How well do first-principles methods describe Ce2CN2O2 (P-3m1)?

Lattice constant a: calculated: GGA-PBEsol 3.868 Å | expt.: 3.947 Å (powder X-ray diffraction)
Lattice constant c: calculated: GGA-PBEsol 8.254 Å | expt.: 8.358 Å (powder X-ray diffraction)